Calculated properties

PBE gives rhombohedral Ti2Si (space group R-3m) an elastic stiffness c33 of 159.0 GPa and an elastic stiffness c44 of 88.96 GPa.
PBE gives La2Sn (space group P63/mmc) an elastic stiffness c33 of 81.71 GPa and an elastic stiffness c44 of 21.88 GPa.
PBE predicts that wurtzite ZnTe has an elastic stiffness c33 of 87.52 GPa, an elastic stiffness c44 of 18.48 GPa, a Poisson's ratio (Voigt–Reuss–Hill average) of 0.281, a vL (polycrystal) of 3.647 km/s, a polycrystalline shear wave velocity of 2.014 km/s and an elastic Debye temperature θD of 216.1 K. Experiment gives ZnTe (F-43m) a Poisson's ratio of 0.3 (isotropic average of measured elastic constants), a longitudinal speed of sound of 3.8 km/s (298 K) and a Debye temperature of 220 K (from elastic constants, from measured elastic constants).
GFN1-xTB (tight binding) predicts that SnSi5C4Ge2 (space group P3m1) has an elastic stiffness c33 of 266.6 GPa and an elastic stiffness c44 of 39.79 GPa.
PBE predicts that Mg4ZnO5 (space group I4/m) has an elastic stiffness c33 of 261.6 GPa, an elastic stiffness c44 of 128.9 GPa, a Poisson's ratio (Voigt–Reuss–Hill average) of 0.223, a vL (polycrystal) of 8.428 km/s, a polycrystalline shear wave velocity of 5.033 km/s and an elastic Debye temperature θD of 777.5 K.
PBEsol predicts that B2SbAs (space group P-4m2) has an elastic stiffness c33 of 230.6 GPa, an elastic stiffness c44 of 119.4 GPa, a Poisson's ratio (Voigt–Reuss–Hill average) of 0.170, a Vickers hardness (empirical model) of 15.35 GPa, a vL (polycrystal) of 6.660 km/s and a polycrystalline shear wave velocity of 4.200 km/s.
PBE+D3(BJ) gives hexagonal InGaS2 (space group P-6m2) (with the lattice vectors of InGaSe2) an elastic stiffness c33 of 7.22 GPa and an elastic stiffness c44 of 6.26 GPa.
PBE+D3(BJ) predicts that hexagonal ReSTe (space group P63mc) has an elastic stiffness c33 of 70.33 GPa and an elastic stiffness c44 of 21.79 GPa.